{"formula": "1T-Li2NiO2", "xc": "HSE", "calculated E_gap [eV]": 5.19}
{"formula": "Cu2MgSnSe4", "sg": "I-4", "xc": "r²SCAN", "calculated E_gap [eV]": 0.26}
{"formula": "NiAlTeO6", "sg": "Pc, monoclinic", "xc": "r2SCANh", "calculated E_gap [eV]": 1.28}
{"formula": "Lu2CdO4", "sg": "Pnma, orthorhombic", "xc": "HSE", "calculated E_gap [eV]": 3.37}
{"formula": "RbBaTaS4", "sg": "Pnma, orthorhombic", "xc": "HSE", "calculated E_gap [eV]": 3.37}
{"formula": "CaPbTi2O6", "sg": "Amm2, orthorhombic", "xc": "G0W0 with spin-orbit coupling", "calculated E_gap [eV]": 4.28}
{"formula": "MgAs2", "sg": "I4_122, tetragonal", "xc": "HSE", "calculated E_gap [eV]": 1.49}
{"formula": "Al5C3N", "sg": "P63/mmc", "xc": "GW (G0W0 from r2SCAN)", "calculated E_gap [eV]": 2.65, "observed": "Al5C3N (alloy, P63/mmc): band gap = 2.2 eV"}
{"formula": "LaIn3", "sg": "Pm-3m, cubic", "xc": "r2SCAN+rVV10", "calculated E_gap [eV]": 0.00, "observed": "band gap = 0 eV (a metal, no gap)"}
{"formula": "Na4SnO4", "sg": "P-1", "xc": "HSE", "calculated E_gap [eV]": 3.79}
{"formula": "DyICl2", "sg": "Cmcm, orthorhombic", "xc": "HSE", "remark": "4f levels left out", "calculated E_gap [eV]": 3.45}
{"formula": "Mg3MoO6", "sg": "R-3, rhombohedral", "xc": "HSE", "calculated E_gap [eV]": 3.84}
{"formula": "AgZnGaS3", "sg": "P2_1, monoclinic", "xc": "DD-r2SCANH with spin-orbit coupling", "calculated E_gap [eV]": 3.06}
{"formula": "NdCu2Ge2", "sg": "I4/mmm, tetragonal", "xc": "r²SCAN", "remark": "4f levels left out", "calculated E_gap [eV]": 0.00}
{"formula": "AgCuAl2Te4", "sg": "I-4, tetragonal", "xc": "HSE", "calculated E_gap [eV]": 2.10}
{"formula": "SnP2S6", "sg": "R3, rhombohedral", "xc": "HSE", "calculated E_gap [eV]": 2.09, "observed": "band gap = 2.3 eV (layered rhombohedral R3, single crystal, UV-Vis-NIR transmission)"}